First-principles data

Co₄TaW(101̄0) surface (P6₃mc), thickness t = 4.0 Å by HSE (remark: doubtful: it includes the strain energy of another functional's geometry) → surface energy γ 1.29 J m⁻²
CsCaSbCl6 (P312), (11-20) surface, 3.5 Å film by GGA-PBEsol → surface energy γ 0.21 J m⁻²
ScYZn₆ (P4/mmm) by HSE → D(E) averaged from about 0.4 eV below to about 0.4 eV above E_F 0.254 states/eV per atom
AlAuHf (F4̄3m), neutral point defect V_{Au}, 48-atom simulation cell, with respect to the elemental phases by r2SCAN+D3(BJ)-ATM → energy of formation 3.79 eV
InPd₂Ti (P6₃/mmc) by PET-MAD-S 1.6 (machine-learned potential) → atomic volume 17.2 A^3/atom
GaTi₂(001) surface (Cmcm), thickness t = 4.5 Å by GGA-PBEsol → D(E) averaged from about 0.2 eV below to about 0.2 eV above E_F 1.674 states/eV per atom
As₂GeTe₄ (R3̄m), point defect Au_{Ge}, substitution level 1/4 by LDA (remark: doubtful: it includes the strain energy of another functional's geometry) → substitutional energy 0.17 eV
Cd₅SeTe₄(100) surface (Imm2), thickness t = 9.1 Å by PBEsol+D3 → IP 5.34 eV
C₃GaGeNSi₂ (Pm) by rev-vdW-DF2 → m_e* 0.46 m_0
SrAu3Si2 (P-1), Ga substituting for Si (6-fold site), 1 in 8 by GGA-PBEsol → substitutional energy -0.22 eV
Mo₄S₅Se₅W (Cm), two-dimensional crystal, 1-layer by rev-vdW-DF2 → E_f -0.77 eV per atom
AuGaS2 (R-3m) by optPBE-vdW (remark: doubtful: it includes the strain energy of another functional's geometry) → E_f -0.48 eV per atom
Mo₂Ta₃W, (100) surface slab, ca. 9 Å thick, in the ordered crystal's own setting, outermost Mo sites occupied by Nb by HSE → calculated band gap E_g 0.00 eV
AsCrSe (Pca2₁) by r²SCAN → calculated largest E_g near the Fermi energy 1.164 eV, calculated E_gap (HOMO-LUMO) 1.164 eV
distrontium stannate (P4₂/ncm), point defect Gd_{Sr}, substitution level 1/8 by CAM-B3LYP → calculated largest E_g near the Fermi energy 4.749 eV, calculated E_gap (HOMO-LUMO) 0.000 eV; vs experimental value: undoped Sr2SnO4 (Cmce): optical gap 4.6 eV (roughly, at an unstated temperature, by optical absorption)
PtSi₂V₂(100) surface (P4/mbm), thickness t = 9.3 Å by GGA-PBEsol → workfunction 4.19 eV
Ge₁₃Sn (Imm2), neutral point defect V_{Ge} (site 2 of 7), simulation box of 28 atoms by GFN1-xTB (tight binding) → D(E) averaged from about 0.4 eV below to about 0.4 eV above E_F 0.259 states/eV per atom
CoIr₂Ru₂(112̄0) surface (R3m), thickness t = 5.3 Å by GGA-PBEsol → D(E) averaged from about 0.2 eV below to about 0.2 eV above E_F 1.349 states/eV per atom, spin polarisation near the Fermi level -8.74 %, maximum local spin moment 1.640 μ_B
Ag₆CsRbTe₄ (C2/m) by HSE → a 18.04 Å, lattice parameter b 6.154 Å, c lattice constant 10.66 Å, calculated density 4.779 g/cc, mean NN distance 2.873 Å, angle between the a and c axes of the conventional cell 126.1 deg
Nb2Zn3Ga (R-3m), neutral Zn vacancy, 24-atom cell by r²SCAN → average outward displacement of the defect's nearest neighbors -0.138 Å, largest displacement magnitude among host-lattice atoms 0.183 Å
Mo₂NbSe₈W (Cm), neutral point defect V_{Se} (site 2 of 8), simulation box of 24 atoms by HSE (remark: doubtful: the cells may differ in a second way, such as a distortion that only some of them made, so their differences needn't come from the stated change) → D(E) averaged from about 0.4 eV below to about 0.4 eV above E_F 0.185 states/eV per atom
SrZrCu10 (Pmmm), neutral H interstitial, 24-atom cell, from the pure elements by r²SCAN → energy of formation -0.25 eV
Zr2Ge (P4/nmm), (100) surface, 9.8 Å film by GGA-PBEsol → workfunction 3.69 eV
Cl₅Fr₂OW(100) surface (I4mm), thickness t = 7.1 Å by r2SCAN+rVV10 → D(E) averaged from about 0.2 eV below to about 0.2 eV above E_F 0.537 states/eV per atom
CaSe₃Sn₂ (C2/m) by GGA-PBEsol (remark: doubtful: it relaxed to a cell whose proportions differ from the given one's by over 8%) → directionally averaged hole effective mass (harmonic mean) 0.119 m_0
P₂PdW (P6₃/mmc), point defect As_{P}, substitution level 1/16 by SevenNet-0 (machine-learned potential) → substitutional energy 0.37 eV
Al₆CrTi (P4/mmm), neutral point defect V_{Al} (next to 8 Al and 4 Ti), simulation box of 32 atoms by GGA-PBEsol → average outward displacement of the defect's nearest neighbors -0.017 Å, largest displacement magnitude among host-lattice atoms 0.036 Å
hexagonal close-packed aluminium, point defect Zn_{Al}, substitution level 1/48 by GGA-PBEsol (remark: doubtful) → substitutional energy 0.14 eV
Ga6AlN7 (Cm), neutral N vacancy (site 1 of 7), 28-atom cell by HSE → calculated largest E_g near the Fermi energy 2.581 eV, calculated E_gap (HOMO-LUMO) 0.000 eV
ScV2AlO6 (R3), neutral Sc-on-Al antisite, 40-atom cell, from the pure elements by r²SCAN (remark: doubtful: the run may have ended in a false, metastable or unconverged electronic or spin state) → energy of formation -1.58 eV
L10 FePt (P4/mmm), Zn substituting for Fe, 6.25% Zn by LDA → D(E) averaged from about 0.4 eV below to about 0.4 eV above E_F 0.912 states/eV per atom, spin polarisation near the Fermi level -35.35 %, net μ_spin per cell 48.45 μ_B, maximum local spin moment 2.874 μ_B
Al₂Mo₂NbV₃ (C2) by r²SCAN → D(E) averaged from about 0.4 eV below to about 0.4 eV above E_F 1.089 states/eV per atom, mixing enthalpy with respect to Ama2 V₂MoAl and Ama2 Nb₂MoAl 12.10 meV atom⁻¹